[DFT-LDA] Sr3Ga3SiGe2H3 (R3) (remark: doubtful: the gap is so narrow that the bands may be inverted): hole effective mass (harmonic mean over directions) = 0.252 mₑ
[GGA-PBEsol] scandium gallium aluminum nitride ScGaAlN₃ (No. 107), applied [110]–[001] shear of +4.5%: hole effective mass (harmonic mean over directions) = 0.331 mₑ, energy relative to the unstrained structure = 12.05 meV per atom, shearing stress (τ) = 8.782 GPa
[mBJ] sphalerite zinc monoselenide, (001) biaxial strain, ε = +2.25%: hole effective mass (harmonic mean over directions) = 0.396 mₑ [measured: unstrained ZnSe (zincblende, F-43m): hole mass 0.6 m_e]
[GGA-PBEsol] lithium cadmium arsenide LiCdAs (No. 216), at the lattice parameters of LiZnAs: hole effective mass (harmonic mean over directions) = 0.102 mₑ
[GGA-PBE] Al4P3As (P-4m2): hole effective mass (harmonic mean over directions) = 0.318 mₑ
[WC] zinc germanium dinitride (No. 166): hole effective mass (harmonic mean over directions) = 0.623 mₑ
[GGA-PBEsol] ordered Ge₀.₂₅Si₀.₇₅ (No. 156), (0001) biaxial strain, ε = -0.8% (remark: doubtful: the gap is so narrow that the bands may be inverted): hole effective mass (harmonic mean over directions) = 0.207 mₑ
[r2SCAN+D4] zinc-blende cadmium(II) telluride (No. 216), (110) biaxial strain, ε = -1%: hole effective mass (harmonic mean over directions) = 0.211 mₑ, energy relative to the unstrained structure = 1.659 meV per atom, mean in-plane stress (negative in compression) = -0.658 GPa [measured: unstrained CdTe (zincblende, F-43m): hole mass 0.66 m_e (77 K)]
[BLYP] zinc-blende boron monoarsenide, (111) biaxial strain, ε = +1.6%: hole effective mass (harmonic mean over directions) = 0.233 mₑ, energy relative to the unstrained structure = 6.935 meV per atom, mean in-plane stress (negative in compression) = 4.682 GPa
[AM05] antifluorite dilithium sulfide (No. 225), +2.4% (111) biaxial strain, out-of-plane dimension fixed: hole effective mass (harmonic mean over directions) = 0.750 mₑ, energy relative to the unstrained structure = 5.277 meV per atom, mean in-plane stress (negative in compression) = 2.163 GPa
[r²SCAN] NaPCO (R3m): hole effective mass (harmonic mean over directions) = 1.238 mₑ
[GGA-PBEsol] zinc-blende boron monophosphide (No. 216), at p = 20 GPa: hole effective mass (harmonic mean over directions) = 0.279 mₑ, shear modulus (VRH average) = 184.7 GPa, Hill Young's modulus EH = 441.0 GPa, elastic stiffness coefficient c11 = 429.8 GPa, elastic stiffness coefficient c12 = 145.6 GPa [measured: BP (F-43m) at ambient pressure: shear modulus 136 GPa, Young's modulus 362 GPa (polycrystal, nanoindentation), C11 315 GPa (293 K); BP (zincblende, F-43m) at ambient pressure: C12 100 GPa (298 K, Brillouin scattering)]
[GGA-PBE] CuAu-ordered Ga₀.₅Al₀.₅N, (001) biaxial strain, ε = +1.6%: hole effective mass (harmonic mean over directions) = 0.531 mₑ
[DFT-LDA] ordered Sc₀.₅Ga₀.₅N (No. 166): hole effective mass (harmonic mean over directions) = 0.651 mₑ
[WC] zinc-blende ZnS, (001) biaxial strain, ε = +3%: hole effective mass (harmonic mean over directions) = 0.359 mₑ [measured: unstrained ZnS (zincblende, F-43m): hole mass 0.59 m_e (300 K)]
[r²SCAN] cesium potassium phosphide CsK₂P (No. 225) (remark: doubtful): hole effective mass (harmonic mean over directions) = 0.960 mₑ
[GGA-PBE] chalcopyrite cadmium germanium diphosphide (No. 122): hole effective mass (harmonic mean over directions) = 0.157 mₑ
[GGA-PBE] rock-salt lithium chloride (No. 225), at p = 6 GPa: hole effective mass (harmonic mean over directions) = 1.198 mₑ
[GGA-PBEsol] lanthanum yttrium copper oxide LaYCu₂O₄ (No. 10) (remark: doubtful: it relaxed to a cell whose proportions differ from the given one's by over 8%): hole effective mass (harmonic mean over directions) = 1.825 mₑ, shear modulus (VRH average) = 30.68 GPa, Hill Young's modulus EH = 84.74 GPa, maximum zone-centre vibrational frequency of the computational cell = 666.9 1/cm, energy relative to the composition-weighted average of LaCuO₂ and YCuO₂ in their R3̄m forms = 15.60 meV per atom, Poisson's ratio (Voigt–Reuss–Hill average) = 0.381
[GGA-PBE] PtS (P42/mmc), -2.25% uniaxial strain along [001] (remark: doubtful): hole effective mass (harmonic mean over directions) = 0.442 mₑ
[DFT-LDA] ilmenite-type MgGeO3 (R-3): hole effective mass (harmonic mean over directions) = 1.951 mₑ
[r2SCAN+D3(BJ)] ordered Cd₀.₇₅Mg₀.₂₅S (No. 115): hole effective mass (harmonic mean over directions) = 0.459 mₑ
[GGA-PBE] cubic antiperovskite potassium auride oxide (remark: doubtful): hole effective mass (harmonic mean over directions) = 2.261 mₑ
[r²SCAN] ZrCO4 (I41/amd): hole effective mass (harmonic mean over directions) = 2.199 mₑ
[GGA-PBE] CuAu-ordered In₀.₅Ga₀.₅P: hole effective mass (harmonic mean over directions) = 0.142 mₑ
[GGA-PBEsol] β-trilithium antimonide, (001) biaxial strain, ε = -1.6%: hole effective mass (harmonic mean over directions) = 0.275 mₑ, energy relative to the unstrained structure = 1.233 meV per atom, mean in-plane stress (negative in compression) = -0.722 GPa
[GGA-PBE] B3 aluminium arsenide, (111) biaxial strain, ε = +2%: hole effective mass (harmonic mean over directions) = 0.223 mₑ, energy relative to the unstrained structure = 8.649 meV per atom, mean in-plane stress (negative in compression) = 2.842 GPa
[GGA-PBEsol] AlBNAs (No. 160) (remark: doubtful: the gap is so narrow that the bands may be inverted): hole effective mass (harmonic mean over directions) = 0.308 mₑ
[GLLB-SC] α-germanium(II) telluride, (0001) biaxial strain, ε = -2%: hole effective mass (harmonic mean over directions) = 0.205 mₑ [measured: GeTe (R3m): hole mass 0.3 m_e (2e+20 carriers per cm³, density-of-states)]
[GFN1-xTB (tight binding)] InB₃N₄ (No. 215), (001) biaxial strain, ε = -0.75%: hole effective mass (harmonic mean over directions) = 1.094 mₑ, energy relative to the unstrained structure = 1.142 meV per atom, mean in-plane stress (negative in compression) = -2.989 GPa
[GLLB-SC] ordered Mg₀.₅Zn₀.₅Se (No. 166), applied [112̄0]–[0001] shear of +2.25% (remark: doubtful): hole effective mass (harmonic mean over directions) = 0.571 mₑ
[RPBE] cubic antiperovskite Ca₃NSb: hole effective mass (harmonic mean over directions) = 0.174 mₑ